| formula | symmetry | case | functional | result | measured |
|---|---|---|---|---|---|
| SrGeP2O8 | C2/c | neutral P vacancy, 48-atom cell | r²SCAN | calculated widest gap in the density of states around EF 3.022 eV; calculated energy of the lowest unoccupied state relative to the highest occupied state 0.834 eV | - |
| monoclinic ordered Sn0.5Ge0.5Se | P21/c, no. 14 | neutral germanium on the selenium site (GeSe) (next to 2 Ge and 1 Sn), simulation box of 32 atoms | r2SCAN+rVV10 | calculated widest gap in the density of states around EF 0.458 eV; calculated energy of the lowest unoccupied state relative to the highest occupied state 0.103 eV | - |
| tetragonal In2GaAlSb4 (indium gallium aluminum antimonide) | P-4m2, no. 115 | neutral aluminum on the gallium site (AlGa), simulation box of 32 atoms | RS-DDH | calculated widest gap in the density of states around EF 0.568 eV; calculated energy of the lowest unoccupied state relative to the highest occupied state 0.568 eV | - |
| rhombohedral Bi2InFeO6 (bismuth indium iron oxide) | R3, no. 146 | - | DD-r2SCANH | calculated widest gap in the density of states around EF 3.300 eV; calculated energy of the lowest unoccupied state relative to the highest occupied state 3.300 eV; largest atomic spin magnetic moment 4.188 μB | - |
| trigonal ordered ZnSe0.5Te0.5 | P3m1, no. 156 | - | HSE | calculated widest gap in the density of states around EF 1.467 eV; calculated energy of the lowest unoccupied state relative to the highest occupied state 1.467 eV | ZnSe0.5Te0.5 (alloy, F-43m): band gap 2.12 eV |
| SrNb2O6 | C2/m | Cl substituting for O (site 1 of 3), 1 in 18 | DD-PBE0 | calculated widest gap in the density of states around EF 3.503 eV; calculated energy of the lowest unoccupied state relative to the highest occupied state 2.348 eV; total spin moment per cell 1 μB; largest atomic spin magnetic moment 0.763 μB | undoped SrNb2O6 (P21/c): band gap 4.18 eV (powder, UV-vis diffuse reflectance absorption edge) |
| Mg3NiO4 | Cmmm | neutral Mg vacancy (site 1 of 2), 32-atom cell | r²SCAN | calculated widest gap in the density of states around EF 1.031 eV; calculated energy of the lowest unoccupied state relative to the highest occupied state 0.000 eV | - |
| trigonal Mg3Nb6O11 (magnesium niobium oxide) | P-3m1, no. 164 | phosphorus replacing oxygen (PO) (next to 1 Mg and 3 Nb), sublattice concentration 1/22 | HSE | calculated widest gap in the density of states around EF 0.388 eV; calculated energy of the lowest unoccupied state relative to the highest occupied state 0.000 eV | - |